Debye temperature: calculated and measured

A-site-ordered perovskite CaCu3Ru4O12: calculated: DFT (r2SCAN) 589 K | expt.: 451 K (polycrystal, calorimetric, C = γT + βT³ fit above 2 K); 519 K (polycrystal, calorimetric, T³ term of the heat capacity)
zinc-blende AlSb: calculated: hybrid DFT (HSE06) 299.2 K; MACE-MPA-0+D3(BJ) (machine-learned potential) 265.1 K; DFT (LDA) 287.2 K; DFT (PBEsol) 281.9 K; DFT (PBE) 282.4 K | expt.: 292 K (referred to 0 K); 294 K
Lu2S3 (R-3c): calculated: r2SCAN, from the elastic constants 273 K; DFT (r2SCAN) 273 K | expt.: 266 K (ε, Al2O3 structure); 265 K (calorimetric, adiabatic calorimetry)
K (Im-3m): calculated: r2SCAN+D4 91.8 K; DFT (PBE) 91.74 K; hybrid DFT (HSE06) 96.7 K; revPBE 85 K; DFT (LDA) 93.5 K | expt.: 100 K (bcc, 298 K); 91 K (compiled low-temperature limit); 91.1 K (referred to 0 K)
A15 Nb3Ir: calculated: hybrid DFT (HSE06) 422 K; DFT (PBEsol) 397.1 K; DFT (LDA) 391 K; DFT (r2SCAN) 401.6 K; PBE0 434 K | expt.: 377 K (A15); 409 K (A15)
Mg3Cd (P63/mmc): calculated: DFT (r2SCAN) 318 K; DFT (LDA) 307 K; DFT (PBE) 283 K; hybrid DFT (HSE06) 312 K; DFT (PBEsol) 297 K | expt.: 290 K (measured at about half the Debye temperature)
La3Ni2B2N3 (I4/mmm): calculated: DFT (r2SCAN) 439 K | expt.: 303 K (polycrystal, calorimetric, T^3 term of the normal-state heat capacity in 9 T)
chalcopyrite CdSnP2 (I-42d): calculated: DFT (LDA) 287 K; DFT (r2SCAN) 288 K; vdW-DF2 259 K; PBE0 297 K; DFT (PBE) 276 K | expt.: 264 K (chalcopyrite)